DFT results

Q: What does HSEsol give for a (100)-oriented Sr$_{2}$TiSnO$_{6}$ surface [I4/m] (11.2 Å slab)?
A: The computed E$_{gap}$ is 4.18 eV.

Task: estimate the HSE06 result for an atomically thin sheet of 1T-SnS$_{2}$ (1 monolayer).
Answer: computed E$_{gap}$ 2.41 eV
Experiment gives SnS2 (P-3m1) a band gap of 2.27 eV (monolayer).

Q: What does MACE-MPA-0 (machine-learned potential) give for a neutral O monovacancy (next to 2 Ir and 1 Rh) in RhIrO$_{4}$ [Cmmm] (24-site supercell, all Δμ = 0 relative to the elemental phases)?
A: The energy of formation is 3.38 eV.

Q: What does PW91 give for a Na atom occupying a Li lattice site (site 1 of 2) in Li$_{2}$TaNbO$_{6}$ [R3] (1/8 substitution) (remark: doubtful: it includes the strain energy of another functional's geometry)?
A: The substitution energy is 0.66 eV.

Q: What does PET-OMat-S (machine-learned potential) give for LiFe$_{6}$Si$_{3}$Ge [R3m]?
A: The G$_{H}$ is 66.08 GPa, the VRH Young's modulus is 174.9 GPa, the maximum phonon frequency at Γ (simulation cell) is 476.9 cm^-1 and the ΔH$_{mix}$ relative to LiFe$_{6}$Ge$_{4}$ (R-3m) and LiFe$_{6}$Si$_{4}$ (R-3m) is 3.538 meV per atom.

Q: What does PBEsol give for the (010) surface of NbV [Cmmm] (4.6 Å film)?
A: The work function is 4.04 eV.

Q: What does PBE give for a (11-20)-oriented Y$_{2}$ScAlN$_{4}$ surface [R3m] (4.9 Å slab)?
A: The surface energy per unit area is 2.27 J/m2.

Task: estimate the MACE-MPA-0 (machine-learned potential) result for anatase HfO$_{2}$.
Answer: atomic volume 14.2 Å^3/atom
Experiment gives HfO2 (P21/c) a volume of 11.53 Å³/atom (diffraction).

Q: What does PBE give for a neutral Ge monovacancy (site 1 of 2) in Cr$_{3}$Fe$_{3}$Ge$_{2}$ [P-6m2] (24-atom host supercell)?
A: The average nearest-neighbor outward relaxation at the defect site is -0.051 Å and the max. displacement of host atoms is 0.063 Å.

Q: What does rev-vdW-DF2 give for an atomically thin sheet of CdP$_{2}$SnS$_{6}$ [R-3] (3-layer slab)?
A: The cleavage energy is 0.27 J/m2.

Task: estimate the LDA result for ferroelectric LiNbO$_{3}$ (remark: doubtful: it includes the strain energy of another functional's geometry).
Answer: ΔE$_{f}$ -2.90 eV atom⁻¹
In experiments on it, the formation enthalpy is -1342 kJ/mol (rhombohedral, powder, 298 K, oxide melt solution calorimetry with thermochemical cycle).

Q: What does r2SCAN give for silver subfluoride (Ag$_{2}$F)?
A: The mean density of states in a window of roughly ±0.4 eV centred on E$_{F}$ is 0.113 states/eV per atom.

Q: What does LDA give for the (110) surface of W [Im-3m] (4.5 Å film)?
A: The mean density of states in a window of roughly ±0.2 eV centred on E$_{F}$ is 0.975 states/eV per atom.

Task: estimate the r2SCAN result for a neutral C monovacancy (site 3 of 5) in SnSi$_{4}$C$_{5}$ [Cm] (30-site supercell, all Δμ = 0 relative to the elemental phases) (remark: doubtful: it includes the strain energy of another functional's geometry).
Answer: energy of formation 5.09 eV

Task: estimate the MACE-MPA-0 (machine-learned potential) result for W$_{2}$Co$_{2}$BAs [Pmn2$_{1}$].
Answer: atomic volume 11.7 Å^3/atom

Q: What does PBEsol give for Ta$_{3}$Nb$_{3}$C$_{2}$N$_{4}$ [Cm]?
A: The mean density of states in a window of roughly ±0.4 eV centred on E$_{F}$ is 0.245 states/eV per atom.

Q: What does PBEsol give for a (100)-oriented SiGe surface [I-4m2] (hydrogen-terminated film, 5.9 Å thick)?
A: The nucleus-to-nucleus film thickness excluding hydrogen atoms is 3.913 Å and the minimum pair distance r$_{min}$ (H atoms omitted) is 2.347 Å.

Q: What does LAK give for a sheet of WMoTe2S2 (remark: doubtful: it includes the strain energy of another functional's geometry)?
A: The ΔE$_{f}$ is -0.47 eV atom⁻¹.

Q: What does PBE+D3(BJ) give for neutral Cu at an interstitial site in TaMoS$_{2}$Te$_{2}$ [P-6m2] (24-atom host supercell)?
A: The max. displacement of host atoms is 0.365 Å.

Task: estimate the r²SCAN+D3(BJ)-ATM result for a neutral N vacancy (next to 4 Al and 2 Sc) in ScAl3N4 [Pm-3m] (32-atom cell, from the pure elements).
Answer: energy of formation 4.90 eV

Task: estimate the PBEsol result for a neutral Ti monovacancy in TiGeO$_{4}$ [Cmmm] (24-site supercell, all Δμ = 0 relative to the elemental phases).
Answer: energy of formation 14.94 eV

Task: estimate the HSE06 result for a neutral P vacancy in AlPO4 [I-4] (under -1.5% of biaxial strain in the (001) plane, 48-atom cell) (remark: doubtful).
Answer: computed widest DOS gap near the Fermi level E$_{F}$ 2.958 eV
In the lab, undoped AlPO4 (phase not stated) shows an optical gap of 8.1 eV.

Q: What does LDA give for SnSTe [P3m1]?
A: The mean density of states in a window of roughly ±0.4 eV centred on E$_{F}$ is 0.357 states/eV per atom.

Task: estimate the PBE+U+D3 result for neutral H at an interstitial site in Rb$_{3}$NaMg$_{4}$F$_{12}$ [Im-3m] (40-atom host supercell).
Answer: net magnetic moment of the simulation cell (spin only) 1 μ_B and highest spin moment of any atom 0.656 μ_B